LDA (VWN) run on Re3Ge (I4/mmm, tetragonal), on the lattice of Mn3Ge finished: calculated bandgap = 0.0 eV
LDA run on Fe3Se4 (P63/m), on the lattice of Ti3Se4 finished: average DOS within approximately ±0.4 eV of the Fermi level = 1.123 states/eV per atom, spin polarisation near the Fermi level = -28.14 %, highest spin moment of any atom = 1.602 μ_B [measured: Fe3Se4 (C2/m): ordered moment 2.89 μB (for Fe, on one of the two iron sites, at 4.2 K, by neutron diffraction)]